Computed values

DFT (PBEsol) gives monoclinic AlVTe2O8 [P2_1/c, no. 14] a cell volume per atom of 12.7 Å³ per atom. In the lab, it shows a volume of 13.05 Å³/atom (298 K, diffraction).

r2SCANh gives tetragonal Cu2ZnSnS4 [I-4, no. 82] an enthalpy of formation of -0.61 eV/atom. Experiment gives it a formation enthalpy of -468 kJ/mol (at 298 K, by reaction calorimetry from simple sulphides).

r2SCAN+rVV10 predicts that monoclinic Bi2CdS4 [C2/m, no. 12] has a theoretical smallest direct gap of 1.78 eV.

HSE06+D3 gives L12 FeNi3 [Pm-3m, no. 221] an enthalpy of formation of -0.24 eV/atom.